Calculated properties

According to LDA, SnSiGe2 (P-4m2) has a cell volume per atom of 24.1 A^3/atom.
According to HSE06, cubic SrTiO3 (Pm-3m) has a calculated minimum vertical band gap of 3.628 eV. In the lab, it shows a smallest direct gap of 3.75 eV (perovskite, ellipsometry).
According to PET-OMAD-S (machine-learned potential), ZrTiO₄ (zirconium titanate) (Cmmm) (+0.8% biaxial strain in the (100) plane) (remark: without LO-TO splitting) has a highest phonon wavenumber at q = 0 (without LO–TO splitting) of 760 1/cm. Experimentally, unstrained ZrTiO4 (alloy, Pbcn) has a highest zone-centre phonon of 799 cm⁻¹ (Raman spectroscopy).
According to PBEsol, the indium gallium aluminum nitride In₅GaAl₂N₈ (Cm) (-3.6% biaxial strain in the (001) plane, other dimensions held) has a hole conductivity effective mass (directional harmonic mean) of 0.345 m0, an elastic strain energy of 41.63 meV per atom and an average in-plane stress (tensile positive) of -14.40 GPa.
According to PBE, W₃Mn₃Pt₂ intermetallic (P-6m2) (+1.5% biaxial strain in the (11-20) plane) has a cell volume per atom of 14.4 A^3/atom.
At the r2SCAN level, GeO₂Zn (P4/nmm) shows a hole conductivity effective mass (directional harmonic mean) of 0.941 m0.
According to PBEsol, ZnGeN₂ (zinc germanium dinitride) (R3m) (-2% uniaxial strain along [0001]) has a cell volume per atom of 11.4 A^3/atom. In the lab, unstrained ZnGeN2 (Pna21) shows a volume of 11.40 Å³/atom (diffraction).
According to r2SCAN, La₂In intermetallic (P6₃/mmc) (+2% biaxial strain in the (0001) plane) has a cell volume per atom of 33.8 A^3/atom.
According to PBEsol, SnSi7C8 (Pm) (+1.5% biaxial strain in the (001) plane) (remark: doubtful: the result may have an error that comes from the set-up or the analysis) has a CBM effective mass of 0.34 m0.
At the PBE+U level, Na4Li2Co3O6 (C2/c) shows a cell volume per atom of 12.6 A^3/atom.
At the PBEsol level, KBeSb (P63mc) shows a formation enthalpy of -0.11 eV per atom.
According to LDA, AlBP₂ (C2/m) has a N(E) within ~0.2 eV of EF of 0.261 states/eV per atom.
At the SevenNet-l3i5 (machine-learned potential) level, beta-Ga2O3 (C2/m) shows a formation enthalpy of -1.85 eV per atom. Experiment gives it a formation enthalpy of -1079 kJ/mol.
At the PET-OMAD-S (machine-learned potential) level, the rubidium bismuth niobium oxide Rb₂BiNbO₆ (Fm-3m) shows a lowest optical-branch frequency at the BZ center (negative for an imaginary mode) of 123.7 1/cm.
According to PBEsol, Ga3AlO6 (R3) has a calculated minimum vertical band gap of 3.119 eV. As measured, Al0.5Ga1.5O3 (alloy, monoclinic beta, C2/m) has a band gap of 5.15 eV (film, XPS energy loss onset).
At the PBEsol level, the cesium silver oxide CsAgO (Cmcm) shows a cell volume per atom of 29.2 A^3/atom. Experimentally, CsAgO (I4/m) has a volume of 27.01 Å³/atom (diffraction).
At the vdW-DF level, the zirconium palladium selenide ZrPdSe₄ (P2/m) shows a formation enthalpy of -0.76 eV per atom.
At the PBE level, the iron cobalt silicide FeCo₂Si₆ (P-3m1) (+2% uniaxial strain along [0001]) shows a N(E) within ~0.2 eV of EF of 0.518 states/eV per atom.
At the PBEsol+SOC level, antifluorite disodium selenide shows a calculated minimum vertical band gap of 1.902 eV.
At the HSE06 level, calcite-type magnesium carbonate shows a calculated minimum vertical band gap of 7.660 eV.
According to RPBE, Cd₂S₂SeZn (P3m1) (+3.6% uniaxial strain along [11-20]) has a calculated band gap of 1.00 eV.
According to PBE, ScCu2InO4 (P-3m1) (+2% biaxial strain in the (0001) plane) has an elastic strain energy of 6.431 meV per atom and an average in-plane stress (tensile positive) of 3.639 GPa.
At the PBEsol level, the hafnium tantalum niobium nitride HfTa₂Nb₄N₇ (C2/m) (remark: doubtful: it includes the strain energy of another functional's geometry) shows a formation enthalpy of -1.28 eV per atom.
At the SevenNet-l3i5 (machine-learned potential) level, Co₈GeSi₇ (R3) shows a cell volume per atom of 11.1 A^3/atom.